Experiment gives BaBiO3 (C2/m) an electronic permittivity of 5 (fit of reflectivity spectra). HSE06 predicts that monoclinic BaBiO3 (space group C2/m) has an electronic permittivity of 6.97, a refractive index of 2.64, a birefringence of 0.085, a reflectance below the gap of 0.203 and an electronic polarisability of 13.2 Å³ per formula unit. r2SCAN gives rhombohedral Ba2SrTeO6 (space group R-3) an electronic permittivity of 3.63, an ionic permittivity of 12.9, a refractive index of 1.91, a birefringence of 0.013, a reflectance below the gap of 0.097 and an electronic polarisability of 17.8 Å³ per formula unit. HSE06 gives Eu3GaO6 (space group Cmc21) an electronic permittivity of 3.92, a refractive index of 1.98, a birefringence of 0.033, a reflectance below the gap of 0.108 and an electronic polarisability of 16.6 Å³ per formula unit. HSE06 gives MgMnO3 ilmenite an electronic permittivity of 4.97, a refractive index of 2.23, a birefringence of 0.328, a reflectance below the gap of 0.145 and an electronic polarisability of 6.57 Å³ per formula unit. HSE06 predicts that monoclinic YZrF7 (space group P21) has an electronic permittivity of 2.14, a refractive index of 1.46, a birefringence of 0.011, a reflectance below the gap of 0.035 and an electronic polarisability of 9.17 Å³ per formula unit. r2SCAN gives monoclinic GaAl3N4 (space group Cm) an electronic permittivity of 4.47, an ionic permittivity of 4.08, a refractive index of 2.11, a birefringence of 0.041, a reflectance below the gap of 0.128 and an electronic polarisability of 10.9 Å³ per formula unit. r2SCAN gives CuMg14AlO16 (space group Pmmm) an electronic permittivity of 3.20, an ionic permittivity of 18.7, a refractive index of 1.79, a birefringence of 0.027, a reflectance below the gap of 0.080 and an electronic polarisability of 30.0 Å³ per formula unit. HSE06 gives monoclinic Pb3Zr2TiO9 (space group Cm) an electronic permittivity of 5.34, a refractive index of 2.31, a birefringence of 0.059, a reflectance below the gap of 0.157 and an electronic polarisability of 29.7 Å³ per formula unit. r2SCAN and HSE06 predicts that triclinic Li2Cu5Si4O14 (space group P-1) has an electronic permittivity of 3.20, an ionic permittivity of 4.05, a refractive index of 1.79, a birefringence of 0.151, a reflectance below the gap of 0.080 and an electronic polarisability of 27.3 Å³ per formula unit. r2SCAN and r2SCAN+rVV10 gives monoclinic BiGaAl2Se6 (space group C2/c) an electronic permittivity of 6.30, an ionic permittivity of 6.51, a refractive index of 2.51, a birefringence of 0.482, a reflectance below the gap of 0.185 and an electronic polarisability of 43.1 Å³ per formula unit. r2SCAN predicts that tetragonal LiGa(SeO3)2 (space group I-42d) has an electronic permittivity of 3.13, an ionic permittivity of 4.03, a refractive index of 1.77, a birefringence of 0.061, a reflectance below the gap of 0.077 and an electronic polarisability of 13.6 Å³ per formula unit. HSE06 predicts that Mn4SnO8 (space group C2/m) has an electronic permittivity of 4.45, a refractive index of 2.11, a birefringence of 0.384, a reflectance below the gap of 0.127 and an electronic polarisability of 20.3 Å³ per formula unit. PBEsol+U predicts that monoclinic Tm5Re2O12 (space group C2/m) has an electronic permittivity of 5.54, an ionic permittivity of 10.9, a refractive index of 2.35, a birefringence of 0.455, a reflectance below the gap of 0.163 and an electronic polarisability of 33.9 Å³ per formula unit. In the lab, Pb2(CO3)Cl2 (P4/mbm) shows a refractive index of 2.12 (phosgenite, at 589 nm, single listed index) and a size of the birefringence of 0.028 (phosgenite, at 589 nm). r2SCAN gives phosgenite (Pb2(CO3)Cl2) an electronic permittivity of 4.33, a refractive index of 2.08, a birefringence of 0.015, a reflectance below the gap of 0.123, an electronic polarisability of 18.7 Å³ per formula unit and a highest polar longitudinal frequency of 1571 cm-1. PBEsol+U gives ZnV2O4 (space group I41/a) an electronic permittivity of 5.98, an ionic permittivity of 6.93, a refractive index of 2.45, a birefringence of 0.135, a reflectance below the gap of 0.176 and an electronic polarisability of 11.0 Å³ per formula unit. HSE06 gives cubic MgZrIrAl (space group F-43m) an electronic permittivity of 16.5, a refractive index of 4.06, a birefringence of 0.000, a reflectance below the gap of 0.365 and an electronic polarisability of 13.2 Å³ per formula unit. HSE06 gives rhombohedral K2Mg(CO3)2 (space group R-3m) an electronic permittivity of 2.43, a refractive index of 1.56, a birefringence of 0.149, a reflectance below the gap of 0.048 and an electronic polarisability of 10.2 Å³ per formula unit. r2SCAN gives orthorhombic CsReO4 (space group Pnma) an electronic permittivity of 2.61, an ionic permittivity of 3.43, a refractive index of 1.61, a birefringence of 0.009, a reflectance below the gap of 0.055 and an electronic polarisability of 10.3 Å³ per formula unit. HSE06 gives trigonal AgCrMo2O8 (space group P-3m1) an electronic permittivity of 3.85, a refractive index of 1.96, a birefringence of 0.145, a reflectance below the gap of 0.106 and an electronic polarisability of 20.4 Å³ per formula unit. HSE06 predicts that trigonal CdZnSe2 (space group P3m1) has an electronic permittivity of 6.02, a refractive index of 2.45, a birefringence of 0.046, a reflectance below the gap of 0.177 and an electronic polarisability of 15.1 Å³ per formula unit. r2SCAN predicts that K2TiO3 (space group Cmcm) has an electronic permittivity of 3.12, an ionic permittivity of 9.65, a refractive index of 1.77, a birefringence of 0.187, a reflectance below the gap of 0.077 and an electronic polarisability of 9.39 Å³ per formula unit. HSE06 predicts that Mg2GaCr3S8 (space group R-3m) has an electronic permittivity of 6.44, a refractive index of 2.54, a birefringence of 0.072, a reflectance below the gap of 0.189 and an electronic polarisability of 40.9 Å³ per formula unit. r2SCAN predicts that monoclinic Ca2Pd(PO4)2 (space group C2/m) has an electronic permittivity of 3.13, an ionic permittivity of 10.4, a refractive index of 1.77, a birefringence of 0.171, a reflectance below the gap of 0.077 and an electronic polarisability of 16.9 Å³ per formula unit. r2SCAN and r2SCAN+rVV10 gives orthorhombic Sr2MgBiSb (space group Cmc21) an electronic permittivity of 9.20, an ionic permittivity of 6.16, a refractive index of 3.03, a birefringence of 0.069, a reflectance below the gap of 0.254 and an electronic polarisability of 30.0 Å³ per formula unit.